Computed values

According to GGA-PBEsol, Hf1 Mn1 O2 S2 in Cmmm (under an applied pressure of 16 GPa) has a volume of 13.0 Å³ per atom.
At the PET-OMat-S (machine-learned potential) level, monoclinic cobalt monogermanide (-1.6% biaxial strain parallel to (001)) shows a volume of 13.1 Å³ per atom.
According to SevenNet-l3i5 (machine-learned potential), PbTeO3 in P21/m has a volume of 18.4 Å³ per atom. Experiment gives PbTeO3 (C2/c) a volume of 17.46 Å³/atom (295 K, diffraction).
According to SevenNet-0 (machine-learned potential), ordered Mg0.5Zn0.5O in C2/m (under an applied pressure of 10 GPa) has a volume of 9.4 Å³ per atom.
According to GGA-PBE, HfSiO4 (hafnium orthosilicate) in P-4m2 (under an applied pressure of 20 GPa) has a volume of 9.3 Å³ per atom. Experiment gives HfSiO4 (I41/amd) at ambient pressure a volume of 10.73 Å³/atom (diffraction).
At the PET-OMat-S (machine-learned potential) level, Co3Cu4 in R-3m (+1% biaxial strain in the (0001) plane) shows a volume of 11.5 Å³ per atom.
At the GGA-PBE level, zircon-type YAsO4 in I41/amd (+1.6% uniaxial strain along [100]) shows a volume of 13.7 Å³ per atom. Experiment gives unstrained YAsO4 (I41/amd) a volume of 12.40 Å³/atom (diffraction).
According to PET-MAD-S 1.6 (machine-learned potential), B2 CdAu in Pm-3m has a volume of 18.8 Å³ per atom. Measurements on CdAu (Pm-3m) find a volume of 18.30 Å³/atom (diffraction).
According to GGA-PBEsol, GeSb2Te4 in R-3m (+0.5% biaxial strain in the (10-10) plane) has a volume of 29.0 Å³ per atom.
According to r²SCAN, Ge1 N4 Si2 in R3m (under an applied pressure of 8 GPa) has a volume of 8.6 Å³ per atom.
According to GGA-PBE, Zr4ZnGeC2 in P-6m2 (+2.4% uniaxial strain along [11-20]) has a volume of 17.1 Å³ per atom.
At the GGA-PBEsol level, Ni6GeSi in P4/mmm (-2.4% biaxial strain in the (001) plane) shows a volume of 10.4 Å³ per atom.
According to SCC-DFTB (tight binding), Si in Pm-3m (at 10 GPa) has a volume of 15.9 Å³ per atom. As measured, Si (Fd-3m) at ambient pressure has a volume of 20.02 Å³/atom (diffraction).
At the rev-vdW-DF2 level, Ba1 F4 Ge1 in P4/nmm shows a volume of 16.0 Å³ per atom.
At the GGA-PBE level, Li2 N2 Sn1 in P-3m1 shows a volume of 10.3 Å³ per atom.
According to PET-OMat-S (machine-learned potential), thortveitite-type In2Ge2O7 in C2/m has a volume of 13.5 Å³ per atom. As measured, it has a volume of 12.73 Å³/atom (300 K, diffraction).
At the GGA-PBE level, IrAgCdSn in P21 (-1.6% biaxial strain in the (100) plane) shows a volume of 18.9 Å³ per atom.
At the SevenNet-l3i5 (machine-learned potential) level, Pt4PbBi2Sb in Pmm2 (+3% biaxial strain in the (001) plane) shows a volume of 23.5 Å³ per atom.
According to GGA-PBEsol, In2AuSb3 in Imm2 has a volume of 32.5 Å³ per atom.
At the GGA-PBEsol level, ordered Hf0.25Zr0.75O2 in P-4m2 (-2.4% biaxial strain parallel to (001)) shows a volume of 10.6 Å³ per atom.
At the SevenNet-l3i5 (machine-learned potential) level, CaO (calcia) shows a volume of 14.2 Å³ per atom. In experiments on CaO (Fm-3m), the volume is 13.95 Å³/atom (298 K, diffraction).
According to PET-MAD-S 1.6+D3(BJ) (machine-learned potential), ordered AlTe0.5Se0.5 in R3m has a volume of 27.9 Å³ per atom.
According to PET-OMat-S+D3(BJ) (machine-learned potential), laitakarite (Bi4Se3) (+3% biaxial strain parallel to (11-20)) has a volume of 30.8 Å³ per atom. When unstrained Bi4Se3 (R-3m) is measured, the volume is 30.08 Å³/atom (diffraction).
According to GGA-PBEsol, ordered GaSb0.75As0.25 in R3m has a volume of 27.1 Å³ per atom.
According to DFT-LDA, Na2O (disodium oxide) in Pn-3m (under an applied pressure of 2 GPa) has a volume of 18.6 Å³ per atom. Measurements on Na2O (Fm-3m) at ambient pressure find a volume of 14.25 Å³/atom (diffraction).
At the PET-MAD-S 1.6 (machine-learned potential) level, N2 Ru1 W1 in P6_3/mmc shows a volume of 10.0 Å³ per atom.
According to PET-OMAD-S (machine-learned potential), ordered Ge1.5Sn1.5N4 in R3 has a volume of 13.1 Å³ per atom.
According to SevenNet-l3i5 (machine-learned potential), Mn1 V1 in Pm-3m has a volume of 11.9 Å³ per atom. Measurements on Mn1 V1 (Pm-3m) find a volume of 12.19 Å³/atom (diffraction).
According to DFT-LDA, PbSnO3 in P4mm has a volume of 13.4 Å³ per atom. In experiments on PbSnO3 (Fd-3m), the volume is 15.39 Å³/atom (diffraction).
According to r²SCAN, Ge5 Pb3 in Pm has a volume of 28.4 Å³ per atom.
At the SevenNet-0 (machine-learned potential) level, Ca1 F2 O2 Ti1 in R3m shows a volume of 11.5 Å³ per atom.
According to GGA-PBE, Ta2WN3 in P-6 has a volume of 11.4 Å³ per atom.